Simulation summary

When Bi2Mg2Ba (P-3m1) is measured, the volume is 33.63 Å³/atom (diffraction).
Task: estimate the DFT (r2SCAN) result for Bi2Mg2Ba (#164).
Answer: mean atomic volume 34.2 Å^3/atom

Task: estimate the DFT (r2SCAN) result for ScUHf2N4 (R3m).
Answer: mean atomic volume 12.3 Å^3/atom

Q: What does DFT (r2SCAN) give for MgMnHg2 (Fm-3m)?
A: The mean atomic volume is 19.2 Å^3/atom.

As measured, MoV2O8 (Cmm2) has a volume of 13.18 Å³/atom (diffraction).
Q: What does r²SCAN+rVV10 give for MoV2O8 (#1) (nonmagnetic calculation)?
A: The mean atomic volume is 12.9 Å^3/atom.

Q: What does DFT (r2SCAN) give for MgCoGa (Pnma)?
A: The mean atomic volume is 15.3 Å^3/atom.

Task: estimate the DFT (r2SCAN) result for Rh4Sr2H13 (#216).
Answer: mean atomic volume 9.1 Å^3/atom

Q: What does DFT-PBE give for NbCuK2Se4 (#70)?
A: The mean atomic volume is 30.4 Å^3/atom.

Q: What does r²SCANh give for GeS2O8 (#14)?
A: The mean atomic volume is 11.4 Å^3/atom.

Task: estimate the DFT (r2SCAN) result for Cu2BiNaO4 (#63).
Answer: mean atomic volume 13.0 Å^3/atom

Measurements on Li3PO4 (Pmn21) find a volume of 9.72 Å³/atom (diffraction).
Task: estimate the DFT-PBE result for β-Li3PO4 (#31).
Answer: mean atomic volume 10.0 Å^3/atom

Q: What does HSEsol give for TlCsSe2 (#119)?
A: The mean atomic volume is 32.9 Å^3/atom.

Q: What does DFT (r2SCAN) give for Ni11Mg (#164)?
A: The mean atomic volume is 10.9 Å^3/atom.

Task: estimate the r²SCAN+U result for Fe2CuY4O12 (#2).
Answer: mean atomic volume 11.5 Å^3/atom

Task: estimate the DFT (r2SCAN) result for GdHfRu6B4 (Pmmm).
Answer: mean atomic volume 12.8 Å^3/atom

Task: estimate the r²SCAN+D4 result for IrTe6Cl3 (R-3c).
Answer: mean atomic volume 29.5 Å^3/atom

Task: estimate the DFT (r2SCAN) result for K4Te2(CO3) (P-3m1).
Answer: mean atomic volume 26.9 Å^3/atom

In experiments on La3In (Pm-3m), the volume is 32.88 Å³/atom (diffraction).
Q: What does DFT (r2SCAN) give for La3In (Pmmn)?
A: The mean atomic volume is 32.9 Å^3/atom.

Q: What does DFT (r2SCAN) give for Pd2Mg (#71)?
A: The mean atomic volume is 15.5 Å^3/atom.

Task: estimate the r²SCAN+rVV10 result for Sn2Mo3O8 (R3m).
Answer: mean atomic volume 15.5 Å^3/atom

Task: estimate the r²SCAN+rVV10 result for Fe2OBr2F (#2).
Answer: mean atomic volume 21.0 Å^3/atom

Task: estimate the DFT (r2SCAN) result for Co4S5 (#82).
Answer: mean atomic volume 18.4 Å^3/atom

Measurements on Cu(NH3)2Br (C2/c) find a volume of 11.30 Å³/atom (100 K, diffraction).
Task: estimate the r²SCAN+rVV10 result for Cu(NH3)2Br (C2/c).
Answer: mean atomic volume 10.9 Å^3/atom

Q: What does r²SCAN+rVV10 give for Hg2As2PI (C2/c)?
A: The mean atomic volume is 25.7 Å^3/atom.

Q: What does DFT (r2SCAN) give for RbLi5Se3 (P-3m1)?
A: The mean atomic volume is 22.1 Å^3/atom.